DFT-PBEsol gives a platinum atom occupying a silver lattice site (Pt$_{\mathrm{Ag}}$) in TiMnAgS$_{4}$ in Imma (site fraction 1/4) an average DOS within approximately ±0.4 eV of the Fermi level of 0.534 states/eV per atom, a net spin magnetisation per cell of 0.038 μ_B and a maximum site-projected spin moment of 2.852 μ_B.
BEEF-vdW predicts that a neutral Fe vacancy (next to 8 Fe) in Fe5Al3 in Im-3m (32-atom cell, Al-rich) (remark: doubtful: it includes the strain energy of another functional's geometry) has a formation energy E$_{f}$ of 1.19 eV.
r²SCAN+D3(BJ)-ATM gives a bromine atom occupying a sulfur lattice site (Br$_{\mathrm{S}}$) in SnZnCu$_{2}$SSe$_{3}$ in P1 (site fraction 1/4) (remark: doubtful) an energy of substitution of 0.79 eV.
PET-OMat-S (machine-learned potential) predicts that YCo2AlC in Cmcm (remark: without LO-TO splitting) has a highest phonon wavenumber at q = 0 (without LO–TO splitting) of 909 cm^-1.
PBEsol+SOC predicts that the (100) surface of NpAs$_{2}$ in P4/nmm (film 7.8 angstroms in thickness) has a net magnetic moment μ of 0.88 Bohr magnetons per atom.
PET-OMAD-S (machine-learned potential) predicts that a neutral hafnium antisite on the scandium site (Hf$_{\mathrm{Sc}}$) in HfScN in P3m1 (vs. pure elements, 27 atoms/cell) has a formation energy E$_{f}$ of 0.09 eV.
r²SCAN+SOC gives the (110) surface of ZnMoZrHf in F$\bar{4}$3m (film 4.7 angstroms in thickness) a work function of 4.09 eV.
DFT-r2SCAN predicts that Ti2Al3Pt3 in Pmmn has a bulk modulus B of 167 GPa.
DFT-r2SCAN predicts that dhcp FeH has a lattice parameter a of 2.632 angstrom, a unit-cell edge length c of 9.101 angstrom, a crystallographic density D$_{x}$ of 6.917 g/cc, an average nearest-neighbor distance of 1.890 angstrom and a shortest interatomic distance d$_{min}$ of 1.881 angstrom. Measurements on it find a = 2.679, c = 8.77 Å (polycrystal, 90 K, neutron diffraction).
r²SCAN+rVV10 predicts that ordered Sc$_{0.875}$Ga$_{0.125}$N in C2/m has a calculated widest DOS gap near the Fermi level E$_{F}$ of 0.596 eV and a calculated electronic gap between occupied and empty levels of 0.596 eV.
DFT-PBEsol gives LaScO3 in R3c a bulk modulus B of 139 GPa.
optB88-vdW predicts that Au3AgBi2In2 in Pmmm has an average DOS within approximately ±0.4 eV of the Fermi level of 0.396 states/eV per atom.
PET-OMat-S (machine-learned potential) gives the (110) surface of Al$_{3}$Zn in P4/mmm (film 8.0 angstroms in thickness) a γ$_{surf}$ of 0.86 J m-2.
DFT-r2SCAN predicts that ScYLa$_{2}$O$_{6}$ in P2$_{1}$/c (remark: doubtful: it includes the strain energy of another functional's geometry) has an enthalpy of formation of -3.84 eV atom⁻¹.
HSEsol gives the (10$\bar{1}$0) surface of Al$_{2}$Ga$_{3}$SbN$_{3}$As$_{3}$ in P31m (film 10.3 angstroms in thickness) an electron affinity (EA) of 3.91 eV.
DFT-HSE06 gives the (101) surface of Sn$_{3}$AlCa$_{4}$ in I4/mcm (film 5.3 angstroms in thickness) an average DOS within approximately ±0.2 eV of the Fermi level of 0.540 states/eV per atom.
DFT-HSE06 gives the (010) surface of FeMnB$_{2}$ in Amm2 (film 8.7 angstroms in thickness) a net magnetic moment μ of 1.37 Bohr magnetons per atom.
DFT-HSE06 predicts that the (010) surface of ordered Cd$_{0.6}$Hg$_{0.4}$S in Imm2 (film 10.3 angstroms in thickness) has a calculated E$_{g}$^dir of 2.167 eV.
DFT-r2SCAN predicts that a niobium atom occupying a titanium lattice site (Nb$_{\mathrm{Ti}}$) in Ti$_{2}$Hf$_{3}$Sb$_{3}$ in P6$_{3}$/mcm (doped with 12.5% niobium) has an average DOS within approximately ±0.4 eV of the Fermi level of 0.758 states/eV per atom.
HSE06+D3(BJ) gives a chlorine atom occupying a sulfur lattice site (Cl$_{\mathrm{S}}$) in In$_{6}$Se$_{5}$S in P3m1 (site fraction 1/4) a calculated electronic gap between occupied and empty levels of 0.000 eV.
DFT-HSE06 predicts that Nb$_{8}$Cu$_{2}$O$_{21}$ in C2/m has a lattice parameter a of 10.54 angstrom, a cell parameter along the b axis of 6.416 angstrom, a unit-cell edge length c of 10.16 angstrom and an angle between the a and c axes of the conventional cell of 100.2 deg. In the lab, Nb8Cu2O21 (C2/m) shows a = 10.533, b = 6.431, c = 10.173 Å (single crystal, 223 K, single-crystal X-ray diffraction, on the paper's own axes).
HSE12s predicts that the (110) surface of PtIrW$_{2}$ in P4/mmm (film 7.7 angstroms in thickness) has a calculated band gap E$_{g}$ of 0.00 eV.
PET-OMat-S (machine-learned potential) predicts that the (010) surface of Cd$_{3}$Se$_{2}$Te in Imm2 (film 13.2 angstroms in thickness) has a γ$_{surf}$ of 0.27 J m-2.
DFT-HSE06 gives Sn$_{2}$PdLa$_{8}$ in C2/m (remark: doubtful: it includes the strain energy of another functional's geometry) an enthalpy of formation of -0.52 eV atom⁻¹.
vdW-DF-C09 gives a thin (001)-oriented layer of CoFe$_{2}$ (approx. thickness: 12 Å, orientation: {110} (parent cubic basis)) a work function of 4.75 eV.
DFT (LDA) gives La$_{4}$PSe$_{3}$ in I4/mmm an average DOS within approximately ±0.4 eV of the Fermi level of 0.441 states/eV per atom.
DFT-PBEsol gives the (110) surface of AlFe$_{2}$Mo in Fm$\bar{3}$m (film 4.1 angstroms in thickness) (remark: not the ground state; doubtful) an average DOS within approximately ±0.2 eV of the Fermi level of 1.113 states/eV per atom and a spin polarization ratio near the Fermi energy of -20.51 %.
DFT-r2SCAN gives the (100) surface of WGeAs in C2/m (12.0 Å film) a γ$_{surf}$ of 1.66 J m-2.
DFT-r2SCAN predicts that a neutral missing copper atom (v$_{\mathrm{Cu}}$) in Cu$_{4}$Pd$_{8}$Y in C2/m (vs. pure elements, 26 atoms/cell) has a formation energy E$_{f}$ of 1.30 eV.
DFT-r2SCAN gives ordered Cd$_{0.75}$Zn$_{0.25}$S in Pm a lattice parameter a of 7.063 angstrom, a cell parameter along the b axis of 4.048 angstrom and a unit-cell edge length c of 13.52 angstrom.
DFT-r2SCAN predicts that W$_{2}$TaB$_{6}$ in R$\bar{3}$m has an average DOS within approximately ±0.4 eV of the Fermi level of 0.306 states/eV per atom and an E$_{mix}$ (ref. TaB$_{2}$ and WB$_{2}$, both P6/mmm) of -19.21 meV per atom.
DFT-r2SCAN predicts that the (110) surface of Ta3Au in P4/mmm (4.8 Å film) has a work function of 4.50 eV.